First-principles data

## NiCu₄ (space group C2/m), (001) in-plane biaxial strain of -3%
EAM (force field) results
volume per atom: 11.4 Å³ per atom

## BaSrHfTiO₆ (space group Pmmm)
DFT-PBE results
volume per atom: 13.7 Å³ per atom

## Sr2HfRuO6 (space group C2/m)
DFT-PBE results
volume per atom: 13.1 Å³ per atom

## rock-salt RbBr (space group Fm-3m)
DFT-PBEsol results
volume per atom: 40.1 Å³ per atom
expt.: volume = 40.65 Å³/atom (diffraction)

## silicon-I
DFT-PBE results
volume per atom: 20.4 Å³ per atom
expt.: volume = 20.02 Å³/atom (diffraction)

## CdHgPF (space group P-6m2)
PET-MAD-S 1.6 (machine-learned potential) results
volume per atom: 21.2 Å³ per atom

## NaLiIr₂O₄ (space group P2/m)
DFT-PBE results
volume per atom: 10.9 Å³ per atom

## Li₂NaPb (space group Fm-3m)
DFT-PBEsol results
volume per atom: 21.0 Å³ per atom

## RbAgBrI (space group R3m)
PBE+D3(BJ) results
volume per atom: 34.0 Å³ per atom

## Al₂SnO₅ (space group Cmcm)
SevenNet-0 (machine-learned potential) results
volume per atom: 11.3 Å³ per atom

## 6H-silicon carbide (space group P6₃mc)
Tersoff (force field) results
volume per atom: 9.8 Å³ per atom
expt.: volume = 10.36 Å³/atom (6-layer polytype, diffraction)

## RbKCa₂F₆ (space group Fm-3m)
SevenNet-l3i5 (machine-learned potential) results
volume per atom: 18.2 Å³ per atom

## ScAlIn₂O₆ (space group R3), (10-10) in-plane biaxial strain of +1.2%
DFT-PBEsol results
volume per atom: 11.4 Å³ per atom

## Ca₂TiPbO₆ (space group Fm-3m)
LAK results
volume per atom: 13.4 Å³ per atom

## monoclinic copper germanium sulfide
DFT-r2SCAN results
volume per atom: 18.3 Å³ per atom

## InB₅N₆ (space group Amm2)
GFN1-xTB (tight binding) results
remark: doubtful: it relaxed to a cell whose proportions differ from the given one's by over 8%
volume per atom: 13.8 Å³ per atom